Simulation summary

Q: What does r²SCAN give for CrMn6Ge6 [P6/mmm]?
A: The volume per atom is 14 A^3/atom.

Task: estimate the HSE06+D3 result for Ag2CdSnTe4 [I-4, tetragonal] (spin polarization neglected).
Answer: volume per atom 32 A^3/atom

Q: What does r²SCAN give for GaHf27Zr26N54 [P-1]?
A: The volume per atom is 12 A^3/atom.

Q: What does HSE06+D3 give for SrAg2SnSe4 [I222]?
A: The volume per atom is 25 A^3/atom.

Task: estimate the r²SCAN result for BBe3Nb3 [Imm2, orthorhombic].
Answer: volume per atom 12 A^3/atom

Task: estimate the r²SCAN+rVV10 result for ordered Hg0.75Zn0.25S [P-43m, cubic].
Answer: volume per atom 24 A^3/atom

Q: What does r²SCAN give for Ca3Au2Cd3 [P-62m]?
A: The volume per atom is 25 A^3/atom.

Task: estimate the r²SCAN+rVV10 result for O3VY [Pnma, orthorhombic].
Answer: volume per atom 11 A^3/atom
As measured, it has a volume of 11.14 Å³/atom (diffraction).

Q: What does r²SCAN give for B2 RuAl [Pm-3m]?
A: The volume per atom is 13 A^3/atom.
When it is measured, the volume is 13.39 Å³/atom (diffraction).

Task: estimate the r²SCAN result for ThSi2 [P6/mmm].
Answer: volume per atom 20 A^3/atom
Experimentally, it has a volume of 19.35 Å³/atom (diffraction).

Q: What does r²SCAN+rVV10 give for zinc blende manganese telluride?
A: The volume per atom is 31 A^3/atom.
Experimentally, MnTe (P63/mmc) has a volume of 26.62 Å³/atom (diffraction).

Task: estimate the r²SCAN result for Cs8F48H8Hg7Ni [Cm, monoclinic].
Answer: volume per atom 16 A^3/atom